Calculated properties

DFT (LDA) run on WMo3Se4Te4 in #25, Ta on the Mo site (TaMo) (site 3 of 3), on 1 of 6 sublattice sites (remark: doubtful: it includes the strain energy of another functional's geometry) finished: substitution energy = 0.0 eV
HSE06+D3 run on orthorhombic Sb2S3 finished: lattice constant a = 11.54 Å, lattice constant b = 3.811 Å, lattice constant c = 11.23 Å; vs observed: a = 11.311, b = 3.836, c = 11.227 Å (300 K, powder XRD, on the paper's own axes)
r2SCAN+rVV10 run on Mo2CrPtN in P4/mmm, neutral N vacancy, 30-atom cell, from the pure elements (remark: doubtful: it includes the strain energy of another functional's geometry) finished: defect formation energy = 1.6 eV
optB88-vdW run on NaBC in #194, (11-20) surface, 7.0 Å thick film finished: calculated band gap = 1.2 eV
r2SCAN+rVV10 run on La6RhCo2 in #162, (11-20) surface, 7.0 Å thick film finished: density of states within about 0.2 eV of the Fermi level = 1.073 states/eV per atom
r2SCAN+D3(BJ) run on HgZn5S5Se in #156, Te on the S site (TeS) (site 5 of 5), on 1 of 20 sublattice sites finished: substitution energy = 1.3 eV
DFT-HSE06 run on BaZn2Sb2 in #164, (11-20) surface, 4.5 Å thick film finished: electron affinity = 2.5 eV
DFT-r2SCAN run on Cu4Zn2SnGeSe8 in #38 finished: density = 5.580 g/cm³, mean distance to the nearest neighbour = 2.421 Å, lattice constant a = 7.977 Å, lattice constant b = 7.970 Å, lattice constant c = 11.31 Å, mean distance from Sn to its 4 nearest neighbours = 2.567 Å
DFT-r2SCAN run on TiPdZn2 in F-43m, Ag substituting for Pd, 1 in 8 finished: density of states within about 0.4 eV of the Fermi level = 0.414 states/eV per atom
DFT-HSE06 run on YSc7N8 in #47, Al on the Sc site (AlSc) (site 3 of 4), on 1 of 14 sublattice sites finished: substitution energy = 2.7 eV
DFT-r2SCAN run on Sr2Pt2InSn3 in #8, (010) surface, 4.4 Å thick film finished: work function = 3.8 eV
DFT-PBEsol run on Nb3V2CN4 in P3m1, Ta substituting for Nb (site 1 of 3), 1 in 12 finished: substitution energy = 0.0 eV
r2SCAN+D3(BJ) run on HfSeTe in #164, atomically thin sheet, thickness of 5 layers finished: ionization energy = 4.9 eV
DFT-r2SCAN run on TaPd7 in #12, neutral Pd vacancy (VPd) (next to 12 Pd), supercell of 32 atoms, under palladium-rich conditions finished: defect formation energy = 1.5 eV
DFT-HSE06 run on Ca2Cu4Si3P in #99, neutral Cu vacancy (VCu) (next to 2 P and 2 Si), periodic cell with 30 atoms finished: density of states within about 0.4 eV of the Fermi level = 0.221 states/eV per atom
DFT-PBEsol run on AgBO2 in C2/m finished: calculated widest gap near the Fermi level = 1.730 eV, calculated gap between filled and empty levels = 1.730 eV
rVV10 run on CaCu4P2 in R-3m, Si substituting for P, 1 in 8 finished: density of states within about 0.4 eV of the Fermi level = 0.234 states/eV per atom
HISS run on Sc4Ru3Pd in #123, neutral Ru vacancy (VRu) (site 1 of 3), periodic cell with 32 atoms finished: density of states within about 0.4 eV of the Fermi level = 0.410 states/eV per atom
HISS run on MgGa2Te4 in #166 finished: mean electron mass = 0.12 m_e
BLYP run on FeIr2Ni8 in #12 finished: net moment = 0.7 μB/atom
PET-OMAD-S (machine-learned potential) run on Ga6N3PAs2 in P31m finished: energy of formation = -0.2 eV/atom
DFT-r2SCAN run on Hf3RhCo2 in #65, (100) surface, 9.0 Å thick film finished: work function = 4.0 eV
DFT-HSE06 run on Y6PdCu5 in #65, (010) surface, 21.8 Å thick film (remark: doubtful: it includes the strain energy of another functional's geometry) finished: surface energy = 1.1 J/m2
OFR2 run on MoIr2Rh4Ga in #123 finished: energy of formation = -0.3 eV/atom